PET-OMat-S (machine-learned potential) predicts that PdPt3Ag (space group C2/c) (remark: without LO-TO splitting) has a highest optical phonon frequency at Γ of 200 cm-1. mBEEF gives Mg6AuZn (space group #139) a DOS within ~0.2 eV of EF of 0.360 states/eV per atom. PET-MAD-S 1.6 (machine-learned potential) gives PbSi5C4Ge2 (space group #156) a cell volume per atom of 15 Å^3/atom. HSE12s predicts that GaBP2 (space group #156) (biaxial ε∥ = +1.5%, (0001) plane) has a calculated direct gap Eg,dir of 1.072 eV. GGA-PBEsol gives beta-Nb2C a cell volume per atom of 14 Å^3/atom. r²SCAN predicts that Be2SSe (space group #122) has a lowest optical phonon frequency at Γ (imaginary shown as negative) of 167.0 cm-1, a mean clamped-ion dielectric constant of 5.287, a long-wavelength refractive index n∞ averaged over polarisation directions of 2.299 and an optical anisotropy Δn (ne − no) of 0.000. r²SCAN predicts that Sc3IrGa2AlGe2 (space group #38) has a bulk resistivity at room temperature of 40 μΩ cm. LDA predicts that Pb4SnS5 (space group #12) has a formation energy from the elements of -0.6 eV/atom. GGA-PBEsol gives In5GaP6 (space group #157) a bulk modulus B0 of 69 GPa. PET-OMat-S (machine-learned potential) predicts that PtGeSi (space group P-62m) (remark: without LO-TO splitting) has a highest optical phonon frequency at Γ of 316 cm-1. r²SCAN predicts that Lu3GaInN5 (space group #44) has a calculated energy gap of 1.0 eV. SevenNet-l3i5 (machine-learned potential) predicts that RbBa2TaO5 (space group #71) has a Voigt–Reuss–Hill shear modulus of 35.09 GPa, an aggregate Young's modulus Y (VRH) of 91.34 GPa, a Voigt-Reuss-Hill Poisson ratio ν_VRH of 0.302, a polycrystalline longitudinal elastic wave velocity vl of 4.461 km/s, a polycrystalline transverse sound velocity of 2.378 km/s and a θD^el of 299.2 K. r²SCAN gives BaAl2O4 (space group #182) a calculated energy gap of 4.5 eV. Measurements on BaAl2O4 (P63) find an optical gap of 6.5 eV (roughly, at 10 K, by ultraviolet excitation spectroscopy, on a powder). r2SCAN+SOC predicts that Zr2NTe (space group #194) has a DOS within ~0.2 eV of EF of 0.373 states/eV per atom. GW (G0W0@r2SCAN) gives HfTi4S10 (space group C2/m) (-0.8% biaxial strain in the (001) plane) (remark: doubtful) a calculated energy gap of 0.9 eV. LDA predicts that BiAsSe (space group #12) (1.5 GPa) has a lowest optical phonon frequency at Γ (imaginary shown as negative) of -48.07 cm-1.